DFT results

Crystal, Space group, Case, observed, Theory, Remark, Result
MnNi2As, P4/mmm, -, -, PBEsol, -, magnetization M 0.00 μB per atom
PbHgSe2, C2/m, -, -, OFR2, doubtful: it includes the strain energy of another functional's geometry, formation energy from the elements -0.36 eV atom⁻¹
Y2HgAl, #123, -, -, r2SCAN, -, K0 69 GPa
vacancy-ordered double perovskite Cs2TeBr6, Fm-3m, -, volume 35.71 Å³/atom (diffraction), HSE06, -, atomic volume 39.2 Å³ per atom
Pb4SSe2Te, #66, -, -, mBJ, -, threshold energy for strong absorption (10 per micrometer) 1.865 eV; R(589 nm) 49.85 %; refractive index n (λ = 589 nm) 5.536; refractive index n (λ = 193 nm) 0.886; extinction coefficient κ (λ = 193 nm) 1.354
AgZnInSe3, #8, -, -, r2SCAN, without LO-TO splitting, highest phonon wavenumber at q = 0 (without LO–TO splitting) 231 cm⁻¹
SrLa2SnO6, #148, -, -, MACE-MPA-0 (machine-learned potential), -, softest optical mode frequency at q = 0 (negative if unstable) 108.7 cm⁻¹
In2SiO5, #62, -, -, MACE-MPA-0 (machine-learned potential), -, formation energy from the elements -2.15 eV atom⁻¹
Y6As5S, #12, -, -, LAK, doubtful: it includes the strain energy of another functional's geometry, formation energy from the elements -1.78 eV atom⁻¹
Sr2SnO4 (strontium orthostannate), #138, -, -, PET-OMAD-S+D3(BJ) (machine-learned potential), -, atomic volume 14.4 Å³ per atom
Cs2Rb2Mg4Sb3As, I4mm, on the lattice of Cs2K2Mg4Sb3As, -, PBEsol, -, θD from the mean sound velocity 186.8 K
Co4Cu5, #139, -, -, SOGGA, -, theoretical band gap 0.00 eV
BeCo2Si, #123, -, -, vdW-DF2, -, electronic density of states near the Fermi level (within about 0.2 eV) 0.488 states/eV per atom; mean carrier speed at the Fermi energy 2.357 10⁵ m/s; Voigt–Reuss–Hill shear modulus 93.46 GPa; Young's modulus (Voigt–Reuss–Hill average) 240.9 GPa; elastic constant C11 269.7 GPa; elastic constant C12 164.4 GPa
full-Heusler CrCo2Ge, -, -, -, LDA, -, element-resolved orbital moment for the most magnetic element -0.002 μ_B
Hg5CrNi2O8, #123, -, -, SevenNet-0 (machine-learned potential), -, atomic volume 13.7 Å³ per atom
Sb4S3, #166, "-1.5% (0001) biaxial strain, out-of-plane dimension fixed", -, MS-B86bl, -, electronic density of states near the Fermi level (within about 0.4 eV) 0.126 states/eV per atom
GaNbO4, P2/c, -, -, MACE-MPA-0 (machine-learned potential), -, K0 176 GPa
Ba4PtP, P2/m, -, -, LDA, -, theoretical band gap 0.00 eV
C46H44N6Se2, P-1, -, -, DD-RSH-CAM, -, theoretical lowest direct band-gap energy E_dir 1.857 eV
FeCoRuGe, #156, "ordering with P3m1 symmetry, 33% of pairs unlike", -, PBEsol, -, atomic volume 12.2 Å³ per atom
HfZrIr2Co2Pb2, #115, -, -, LDA (VWN), -, electronic density of states near the Fermi level (within about 0.2 eV) 0.664 states/eV per atom; electron spin polarization in an energy window around EF 35.03 %; highest spin moment of any atom 0.732 μ_B
FePd8, #139, spin-restricted, -, MS1, -, theoretical band gap 0.00 eV
HgAt2, #122, -, -, LDA, -, CBM effective mass 0.09 m₀
PdRu6Sn4, #156, -, -, PBEsol, -, magnetization M 0.11 μB per atom
Fe6GaIn, #123, -, -, r2SCAN, -, formation energy from the elements 0.02 eV atom⁻¹
Mg2Hg4SSe5, #156, -, -, PET-MAD-S 1.6+D3(BJ) (machine-learned potential), -, Voigt–Reuss–Hill shear modulus 14.63 GPa; Young's modulus (Voigt–Reuss–Hill average) 39.98 GPa; elastic constant C11 69.40 GPa; elastic constant C12 42.30 GPa; elastic constant C13 36.03 GPa; elastic constant C33 82.17 GPa
In2BiTe, #123, -, -, r²SCAN+SOC, -, electronic density of states near the Fermi level (within about 0.2 eV) 0.405 states/eV per atom; mean carrier speed at the Fermi energy 8.221 10⁵ m/s
Mg7MnO8, P4/mmm, -1% uniaxial strain along [110], -, PBEsol, -, atomic volume 9.5 Å³ per atom
Gd3O2F4, I4/mmm, -, -, HSE06, -, electronic density of states near the Fermi level (within about 0.2 eV) 0.125 states/eV per atom; electron spin polarization in an energy window around EF 71.79 %; highest spin moment of any atom 7.056 μ_B
MnAlPb, P4/nmm, -, -, PBEsol, -, magnetization M 0.74 μB per atom
Au3Pd, I4/mmm, on the lattice of Au3Cu, -, r2SCAN, doubtful, mean carrier speed at the Fermi energy 10.08 10⁵ m/s
cubic pyrochlore calcium pyrotantalate, -, +0.5% [110] uniaxial strain, -, HSE06, -, theoretical band gap 3.76 eV